Calculations on Ge2Sc (No. 69) with DFT (PBEsol) yield a cell volume per atom of 18.0 A^3/atom.
With BEEF-vdW, we obtain for Ti3W2 (R-3m) a cell volume per atom of 16.5 A^3/atom.
Calculations on ZrNb5 (C2/m) with DFT (PBEsol) yield a cell volume per atom of 18.2 A^3/atom.
Calculations on LaIr2B2N (No. 139) (+1.6% uniaxial strain along [001]) with SCAN+rVV10 yield a cell volume per atom of 12.6 A^3/atom.
Calculations on CsLiGeF6 (No. 149) with SevenNet-l3i5 (machine-learned potential) yield a cell volume per atom of 17.5 A^3/atom.
Calculations on Mg3Ag2Zn (No. 65) with DFT (r2SCAN) yield a cell volume per atom of 17.8 A^3/atom.
With DFT (PBEsol), we obtain for Y3Ru2Ni (No. 123) a cell volume per atom of 18.8 A^3/atom.
Calculations on MnNiP4 (No. 10) with DFT (PBEsol) yield a cell volume per atom of 12.8 A^3/atom.
Calculations on RbScMgBr6 (P312) with MACE-MPA-0 (machine-learned potential) yield a cell volume per atom of 37.4 A^3/atom.
Calculations on ZrNi5 (Cmmm) (+1.6% uniaxial strain along [010]) with hybrid DFT (HSE06) yield a cell volume per atom of 12.0 A^3/atom.
Calculations on HfSeTe (No. 164) with rVV10 yield a cell volume per atom of 28.4 A^3/atom.
Calculations on Ge5Si2C (P3m1) (+1.5% uniaxial strain along [11-20]) with hybrid DFT (HSE06) yield a cell volume per atom of 19.5 A^3/atom.
Calculations on Co3Cu (I4/mmm) with DFT (PBEsol) yield a cell volume per atom of 10.6 A^3/atom.
Calculations on CsBrF2 (No. 58) (at 2 GPa) with PET-MAD-S 1.6+D3(BJ) (machine-learned potential) yield a cell volume per atom of 23.8 A^3/atom.
Calculations on gamma-indium(II) selenide (+2.4% biaxial strain in the (0001) plane) with r²SCAN+D3(BJ) yield a cell volume per atom of 30.4 A^3/atom.
With hybrid DFT (HSE06), we obtain for Nb3AsP2 (No. 187) a cell volume per atom of 16.2 A^3/atom.
Calculations on CaZnGe2 (No. 166) with PET-OMAD-S (machine-learned potential) yield a cell volume per atom of 20.8 A^3/atom.
With DFT (r2SCAN), we obtain for Ge6SiC (No. 160) a cell volume per atom of 19.7 A^3/atom.
With SOGGA11, we obtain for calcium titanate-type magnesium aluminium oxide a cell volume per atom of 8.6 A^3/atom. In experiments on MgAl2O4 (Fd-3m), the volume is 9.42 Å³/atom (diffraction).
Calculations on RbCsAgAu3P2 (No. 8) with DFT (PBEsol) yield a cell volume per atom of 31.6 A^3/atom.
With TPSS, we obtain for AgGaGeO4 (No. 82) a cell volume per atom of 15.1 A^3/atom.
With DFT (PBEsol), we obtain for Sr2NbSnO6 (I4/m) a cell volume per atom of 13.6 A^3/atom.
With DFT (PBEsol), we obtain for BaSrCa3O5 (No. 8) a cell volume per atom of 15.6 A^3/atom.
Calculations on thortveitite (Sc2Si2O7) (C2/m) with DFT (PBEsol) yield a cell volume per atom of 11.5 A^3/atom. As measured, it has a volume of 11.47 Å³/atom (diffraction).
With vdW-DF-cx, we obtain for YAl2 (yttrium dialuminide) (No. 194) a cell volume per atom of 20.0 A^3/atom.
With DFT (PBEsol), we obtain for In4AsP3 (No. 221) (-1% uniaxial strain along [110]) a cell volume per atom of 20.8 A^3/atom.
With DFT (PBEsol), we obtain for Na2Li2SnO4 (No. 12) a cell volume per atom of 11.9 A^3/atom.
Calculations on rock-salt magnesium selenide with PET-MAD-S 1.6 (machine-learned potential) yield a cell volume per atom of 20.5 A^3/atom.
With DFT (PBEsol), we obtain for MgLa2SnO6 (R-3) a cell volume per atom of 12.8 A^3/atom.
Calculations on TiAg (No. 51) with EAM (force field) yield a cell volume per atom of 17.7 A^3/atom. As measured, TiAg (P4/mmm) has a volume of 17.17 Å³/atom (diffraction).
Calculations on TiSe (titanium(II) selenide) (No. 62) with hybrid DFT (HSE06) yield a cell volume per atom of 17.2 A^3/atom. Measurements on it find a volume of 17.56 Å³/atom (diffraction).
With DFT (PBEsol), we obtain for MgZr2Rh (P4mm) a cell volume per atom of 19.2 A^3/atom.